Calculated properties

LaYGa2O6 [I41/a] by r²SCAN -> theoretical minimum direct energy gap 3.97 eV
Ca2AlAsO6 [P21/c] by HSE06 -> theoretical minimum direct energy gap 4.68 eV
Al2Ge2O7 [P2/m] by HSE06 -> theoretical minimum direct energy gap 4.64 eV
defect chalcopyrite ZnGa2Se4 [I-4] by HSE06 -> theoretical minimum direct energy gap 2.52 eV [lab value: band gap = 2.2 eV (defect chalcopyrite, 298 K, approximate)]
In2SiSe5 [P-1] by r²SCAN+rVV10 -> theoretical minimum direct energy gap 0.74 eV
CH2ClF (Freon 31) [P21] by HSE06 -> theoretical minimum direct energy gap 7.74 eV
CuWF8 [P-1] by r²SCAN+rVV10 -> theoretical minimum direct energy gap 1.49 eV
BaAu3GaS4 [Pbca] by r²SCAN -> theoretical minimum direct energy gap 2.87 eV
Cu2TiO5 [P21/m] by r²SCAN -> theoretical minimum direct energy gap 0.08 eV
B2O3 [P32] by r²SCANh -> theoretical minimum direct energy gap 10.34 eV, D_calc 3.17 g/cm3, energy relative to competing phases 25 meV/atom [lab value: B2O3 (amorphous, vitreous): density = 1.8766 g/cm³ (273 K)]
Tl2WO6 [Pbcn] by HSE06 -> theoretical minimum direct energy gap 2.92 eV
Mg2Zn2SiN4 [I-42m] by r²SCAN -> theoretical minimum direct energy gap 2.12 eV
Cs3BaInSn3 [C2/c] by HSE06 -> theoretical minimum direct energy gap 0.63 eV, theoretical band gap including spin-orbit coupling 0.47 eV
Na2SnO3 (disodium tin trioxide) [C2/c] by HSE06 -> theoretical minimum direct energy gap 4.45 eV, D_calc 4.88 g/cm3, energy relative to competing phases -91 meV/atom [lab value: band gap = 4.2 eV (powder, diffuse reflectance at room temperature)]
AgScMoO5 [C2/c] by r²SCAN -> theoretical minimum direct energy gap 1.87 eV
PtSiO4 [R-3m] by r²SCAN -> theoretical minimum direct energy gap 2.66 eV
SiB2O5 [Ama2] by HSE06 -> theoretical minimum direct energy gap 7.71 eV
Cd4TeSeS2 [I-42m] by HSE06 -> theoretical minimum direct energy gap 1.59 eV
Co2MnO5(OH) [Cm] by HSE06 -> theoretical minimum direct energy gap 0.77 eV
ZrSi2N4 [Cc] by r²SCAN -> theoretical minimum direct energy gap 3.12 eV
Zr2Sb2O7 [P42/ncm] by HSE06 -> theoretical minimum direct energy gap 2.20 eV, theoretical band gap including spin-orbit coupling 2.20 eV
CuMoO4 (cupric molybdate) [C2/m] by HSE06 -> theoretical minimum direct energy gap 2.85 eV
Rb2SrBeH6 [Pmc21] by r²SCAN -> theoretical minimum direct energy gap 2.81 eV
Li2BeCl4 [Pmn21] by r²SCAN0 -> theoretical minimum direct energy gap 8.84 eV, D_calc 1.83 g/cm3
Bi2Sb2TeSe5 [P21/m] by HSE06 -> theoretical minimum direct energy gap 1.07 eV
TlBaF5 [Pnma] by r²SCAN+rVV10 -> theoretical minimum direct energy gap 3.07 eV
BeB2O4 [I-42d] by HSE06 -> theoretical minimum direct energy gap 9.90 eV
PbOs2O6 [P4/mmm] by HSE06 -> theoretical minimum direct energy gap 2.02 eV, D_calc 9.87 g/cm3, energy relative to competing phases 107 meV/atom
YPSe3 [Pna21] by r²SCAN+rVV10 -> theoretical minimum direct energy gap 1.76 eV
Zn2W3O8 [P213] by r²SCANh -> theoretical minimum direct energy gap 2.25 eV, D_calc 8.90 g/cm3, energy relative to competing phases 75 meV/atom
Ra2SiO4 [Pnma] by HSE06 -> theoretical minimum direct energy gap 5.83 eV, D_calc 7.53 g/cm3, energy relative to competing phases -76 meV/atom
CuZn2FeO4 [P-3m1] by HSE06 -> theoretical minimum direct energy gap 1.87 eV, D_calc 5.53 g/cm3, energy relative to competing phases 30 meV/atom